[PBEsol+D3(BJ)] RbK2I3 (space group Immm), (010) surface, 10.7 Å film: computed E_g (direct) = 3.768 eV
[HSE06] monoclinic Ga₃Al₂N₂P₃ (space group Cm), (0 1 0) surface plane, 3.6 Å thick film: computed E_g (direct) = 3.237 eV
[r²SCAN+D3(BJ)-ATM] orthorhombic ScPoBr (space group Pmmn), 2D slab, 2-layer slab: computed E_g (direct) = 0.651 eV
[HSE06] tetragonal AgBSe₂ (space group I-42d): computed E_g (direct) = 2.643 eV
[HSE06] orthorhombic Li₄CuNCl₂ (space group Immm): computed E_g (direct) = 2.479 eV
[EV93] orthorhombic Sc₂S₂Te (space group Immm): computed E_g (direct) = 1.465 eV
[HSE06] orthorhombic Ga₃NP₂ (space group Imm2): computed E_g (direct) = 1.131 eV
[LDA] orthorhombic Ag₃AuS₂ (space group Ibam), (0 1 0) surface plane, 19.0 Å thick film: computed E_g (direct) = 1.269 eV
[HSE06+D3] orthorhombic InAlS₂Se (space group Cmc2₁), 2D slab, 2-layer slab: computed E_g (direct) = 2.967 eV
[r²SCAN+rVV10] MgTiO3 (space group P-1), (100) surface, 10.0 Å film: computed E_g (direct) = 4.005 eV; vs experiment: bulk MgTiO3 (R-3): band gap = 3.7 eV (298 K)
[r²SCAN+rVV10] orthorhombic MoO₂Cl₂ (space group Pmc2₁), 2D slab, 2-layer slab: computed E_g (direct) = 2.512 eV
[r²SCAN+D3(BJ)] TiSn2S6 (space group P-31m): computed E_g (direct) = 0.569 eV
[r²SCAN+rVV10] monoclinic Ca₂AlTaO₆ (space group P2₁/c), (0 1 0) surface plane, 10.8 Å thick film: computed E_g (direct) = 3.882 eV
[HSE06] monoclinic LaHS₂ (space group P2₁/m), (1 1 0) surface plane, 10.1 Å thick film: computed E_g (direct) = 3.400 eV
[HISS] monoclinic SbGaS₂Te (space group Cc), (0 1 0) surface plane, 13.9 Å thick film: computed E_g (direct) = 1.884 eV
[PBEsol] monoclinic InGa₂As₃ (space group C2), (1 0 0) surface plane, 18.4 Å thick film: computed E_g (direct) = 0.571 eV
[HSE06] tetragonal NaZnAsO₄ (space group I-4), (1 0 0) surface plane, 7.7 Å thick film: computed E_g (direct) = 4.599 eV
[PBEsol] orthorhombic-I HfO₂ (space group Pbca): computed E_g (direct) = 4.383 eV; vs experiment: HfO2 (monoclinic, P21/c): smallest direct gap = 5.61 eV (powder, 300 K, diffuse reflectance)
[HSE06] rhombohedral ordered AlP₀.₄Sb₀.₆ (space group R3m), (11-20) surface plane, 6.2 Å thick film: computed E_g (direct) = 0.674 eV
[HSE06] MgBiO3 (space group R-3), (11-20) surface, 5.6 Å film: computed E_g (direct) = 3.053 eV
[HSE06] cubic Sr₂HgGe (space group Fm-3m): computed E_g (direct) = 0.398 eV
[HSE06] monoclinic BiAlTe₃ (space group P2₁/m), (0 1 0) surface plane, 16.6 Å thick film: computed E_g (direct) = 1.510 eV
[HSE06] monoclinic In₂GeTe₆ (space group C2/c): computed E_g (direct) = 1.212 eV, direction-averaged hole mass m_h (harmonic mean) = 0.827 m0
[MS-PBEl] InAlO₃, thin film exposing the (100) face, ~10 Å thick, indexed on the ordered crystal's axes: computed E_g (direct) = 2.151 eV